First-principles data

rock-salt YSb (Fm-3m, #225) by PBEsol → calculated band gap 0.00 eV
LaAuGe (P63mc) by r2SCAN+rVV10 → calculated band gap 0.00 eV
BaYAgSe3 (Cmcm) by DD-RSH-CAM with spin-orbit coupling → calculated band gap 2.28 eV
BaCu2Se2 (Pnma) by an optimally tuned hybrid with spin-orbit coupling → calculated band gap 2.00 eV; vs expt.: optical gap = 1.8 eV (roughly, at room temperature, by optical transmission and diffuse reflectance, on a polycrystal)
BiAu2Pd3 (P4/mmm, #123) by r2SCAN → calculated band gap 0.00 eV
ZrTe2Br2 (C2/m, #12) by HSE06+D3 → calculated band gap 0.39 eV
Sc3AsSe2 (Immm, #71) by HSE06 with spin-orbit coupling → calculated band gap 0.00 eV
La5Ge4 (Pnma) by r2SCAN+rVV10 → calculated band gap 0.00 eV